Simulation summary

[r2SCAN meta-GGA] orthorhombic lutetium orthoniobate (Pban, No. 50) (remark: without LO-TO splitting): top zone-centre optical mode = 786 cm⁻¹
[MACE-MPA-0 (machine-learned potential)] cubic TaRuFe4 (F-43m, No. 216) (remark: without LO-TO splitting): top zone-centre optical mode = 279 cm⁻¹
[PET-OMat-S (machine-learned potential)] IrNi2Ag (R-3m) (remark: without LO-TO splitting): top zone-centre optical mode = 241 cm⁻¹
[DFT-LDA] orthorhombic silicon(IV) selenide (Ibam, No. 72), P = 6 GPa (remark: without LO-TO splitting): top zone-centre optical mode = 512 cm⁻¹ [measured: SiSe2 (bulk chain structure of edge-sharing tetrahedra, Ibam) at ambient pressure: highest zone-centre phonon = 515 cm⁻¹ (Raman)]
[PET-OMAD-S+D3(BJ) (machine-learned potential)] PbSi4C5 (I-4) (remark: without LO-TO splitting): top zone-centre optical mode = 831 cm⁻¹
[HSE06 hybrid DFT] tetragonal TaW2N3 (P4/mmm, No. 123) (remark: without LO-TO splitting): top zone-centre optical mode = 667 cm⁻¹
[GGA-PBEsol] rhombohedral Ta2TiNb3 (R-3m, No. 166) (remark: without LO-TO splitting): top zone-centre optical mode = 369 cm⁻¹
[PET-OMAD-S (machine-learned potential)] gamma-MoC (P-6m2), +1% biaxial strain in the (0001) plane (remark: without LO-TO splitting): top zone-centre optical mode = 581 cm⁻¹
[PET-OMAD-S (machine-learned potential)] trigonal silicon(IV) sulfide (P3221, No. 154), P = 1.5 GPa (remark: without LO-TO splitting): top zone-centre optical mode = 546 cm⁻¹ [measured: SiS2 (bulk chain structure of edge-sharing tetrahedra, Ibam) at ambient pressure: highest zone-centre phonon = 630 cm⁻¹ (Raman)]
[SOGGA] cubic MgHfPd2 (Fm-3m, No. 225) (remark: without LO-TO splitting): top zone-centre optical mode = 276 cm⁻¹
[GGA-PBEsol] monoclinic ordered Y2In1.5Ga0.5Se (Pm, No. 6) (remark: without LO-TO splitting): top zone-centre optical mode = 234 cm⁻¹
[r2SCAN meta-GGA] cubic TaRhNi4 (F-43m, No. 216), -1.5% (001) biaxial strain (remark: without LO-TO splitting): top zone-centre optical mode = 448 cm⁻¹
[optB88-vdW] B19 VPt (Pmma), +1.6% uniaxial strain along [010] (remark: without LO-TO splitting): top zone-centre optical mode = 248 cm⁻¹
[HSE06 hybrid DFT] orthorhombic In2Al2NP3 (Pmm2, No. 25), under uniaxial strain of +1.5% in the [010] direction (remark: without LO-TO splitting): top zone-centre optical mode = 642 cm⁻¹
[r2SCAN meta-GGA] orthorhombic ordered Cd0.4Zn0.6Se (Imm2, No. 44) (remark: without LO-TO splitting): top zone-centre optical mode = 221 cm⁻¹
[r2SCAN meta-GGA] tetragonal Sr2ZnTe2F2 (P-4m2, No. 115), +2.4% (100) biaxial strain (remark: without LO-TO splitting): top zone-centre optical mode = 271 cm⁻¹
[r2SCAN+rVV10] orthorhombic tin(II) oxide (Pmn21, No. 31), +1% (001) biaxial strain (remark: without LO-TO splitting): top zone-centre optical mode = 523 cm⁻¹
[DFT-LDA] rhombohedral Ac2SH4 (R-3m, No. 166) (remark: without LO-TO splitting): top zone-centre optical mode = 1133 cm⁻¹
[r2SCAN+D3(BJ)-ATM] cubic Na6OTe2 (Fm-3m, No. 225) (remark: without LO-TO splitting): top zone-centre optical mode = 443 cm⁻¹
[HSE06 hybrid DFT] Mg3VO4 (P2/c), -3.6% biaxial strain in the (100) plane (remark: without LO-TO splitting): top zone-centre optical mode = 637 cm⁻¹
[PET-OMat-S (machine-learned potential)] rhombohedral thallium antimony ditelluride (R3m, No. 160) (remark: without LO-TO splitting): top zone-centre optical mode = 139 cm⁻¹
[r2SCAN meta-GGA] Ba2MgCdZn2Se6 (C2/m), -1.6% biaxial strain in the (010) plane (remark: without LO-TO splitting): top zone-centre optical mode = 258 cm⁻¹
[HSEsol] hexagonal NiSn (P63/mmc, No. 194), under uniaxial strain of -0.75% in the [0001] direction (remark: without LO-TO splitting): top zone-centre optical mode = 282 cm⁻¹
[PET-OMAD-S (machine-learned potential)] tetragonal In3As2P (I-4m2, No. 119) (remark: without LO-TO splitting): top zone-centre optical mode = 299 cm⁻¹